Calculated properties

Within DFT-PBEsol, Ca₂N₂Sr (P-3m1) is found to have a bulk modulus of 69 GPa.
Cl₆MgSn₂ (C2/m) was studied in r²SCAN+rVV10, where its bulk modulus equals 19 GPa.
Within PET-MAD-S 1.6 (machine-learned potential), Au₂BaSnSr (Cm) is found to have a bulk modulus of 46 GPa.
As measured, Al2MgO4 (Cmcm) has a bulk modulus of 219 GPa (powder, synchrotron X-ray diffraction in a diamond anvil cell). Within DFT-r2SCAN, Al₂MgO₄ (Cmcm) is found to have a bulk modulus of 221 GPa.